hcp Sc, at a pressure of 4.5 GPa; DFT (r2SCAN); density of states within about 0.2 eV of the Fermi level 1.777 states/eV per atom; mean Fermi velocity 2.602 10⁵ m/s
GaAlO3 (gallium aluminum oxide) (R32); PBE0; calculated smallest direct gap 6.430 eV [observed: GaAlO3 (alloy, R-3c): band gap = 6.45 eV (film, XPS energy-loss onset)]